Computed values

Within r2SCAN+rVV10, SrCaZnSbAs in Cmc21 is found to have an atomic volume of 27.6 Å3/atom.
CaAg2SiF8 in P2/m was studied in r²SCAN, where its atomic volume equals 14.1 Å3/atom.
MgZrCr in P4/nmm was studied in r²SCAN, where its atomic volume equals 19.7 Å3/atom.
Y4PdCu2Zn in R-3m was studied in r²SCAN, where its atomic volume equals 21.4 Å3/atom.
Within r2SCAN+rVV10, Rb2VSe3 in C2/m is found to have an atomic volume of 33.0 Å3/atom.
Sc5ZnSn3 in P63/mcm was studied in r²SCAN, where its atomic volume equals 21.9 Å3/atom.
Y4RuAu in C2/c was studied in r²SCAN, where its atomic volume equals 26.1 Å3/atom.
Within r²SCAN, Hf3Mo2Au in P4/mmm is found to have an atomic volume of 18.5 Å3/atom.
As measured, Yb2Pb (Pnma) has a volume of 31.09 Å³/atom (diffraction). Yb2Pb in P63/mmc was studied in r²SCAN, where its atomic volume equals 29.1 Å3/atom.
Within r2SCAN+rVV10, Rb2PbUS4 in P2/m is found to have an atomic volume of 28.9 Å3/atom.
RbTbO2 in R-3m was studied in r²SCAN, where its atomic volume equals 17.3 Å3/atom.
Within r2SCAN+U, Ba2ThMoO6 in I4/m is found to have an atomic volume of 15.9 Å3/atom.
When Gd2Cu(SO4)2(TeO3)2 (P-1) is measured, the volume is 13.49 Å³/atom (100 K, diffraction). Gd2Cu(SO4)2(TeO3)2 in P-1 was studied in r²SCAN, where its atomic volume equals 13.6 Å3/atom.
Within r²SCAN, Mg7Al13 in P-3m1 is found to have an atomic volume of 18.9 Å3/atom.
Within r²SCAN, LuMg2MnH8 in P-3m1 is found to have an atomic volume of 8.2 Å3/atom.
Within r2SCAN+rVV10, Rb2USb2Se6 in C2/m is found to have an atomic volume of 33.0 Å3/atom.
C14H26CdN2O12 in P-1 was studied in r2SCAN+rVV10, where its atomic volume equals 8.9 Å3/atom.
Within r²SCAN, Hf4VSn in C2/c is found to have an atomic volume of 21.3 Å3/atom.
PdAg2 in C2/m was studied in r²SCAN, where its atomic volume equals 16.4 Å3/atom.
Sr2NiSn8 in P4/mmm was studied in r²SCAN, where its atomic volume equals 26.1 Å3/atom.
Experiment gives Sn5(BF4)F9 (P21/c) a volume of 16.84 Å³/atom (diffraction). Within r2SCAN+rVV10, Sn5(BF4)F9 in P21/c is found to have an atomic volume of 16.1 Å3/atom.
Sc4CoRh2Zn in R-3m was studied in r²SCAN, where its atomic volume equals 16.8 Å3/atom.
KBa4Np3O12 in Im-3m was studied in r²SCAN, where its atomic volume equals 17.3 Å3/atom.
Within r²SCAN, Fr3Ag2F9 in P-3m1 is found to have an atomic volume of 20.2 Å3/atom.
Within r²SCAN, Zr2CoNi6 in C2/m is found to have an atomic volume of 12.7 Å3/atom.
MnAu3Te4 in P-43m was studied in r2SCAN+rVV10, where its atomic volume equals 26.5 Å3/atom.
Within r2SCAN+U, BaTi11O20 in P-1 is found to have an atomic volume of 11.3 Å3/atom.
Within r²SCAN, Ca3La in R-3m is found to have an atomic volume of 42.0 Å3/atom.
MnNi2Rh3 in Cmmm was studied in r²SCAN, where its atomic volume equals 12.7 Å3/atom.
Y2CuAl3 in P3m1 was studied in r²SCAN, where its atomic volume equals 20.6 Å3/atom.
Within r²SCAN, La8CuAg2 in C2/m is found to have an atomic volume of 30.9 Å3/atom.
La10In3Sn3 in P-62m was studied in r²SCAN, where its atomic volume equals 34.9 Å3/atom.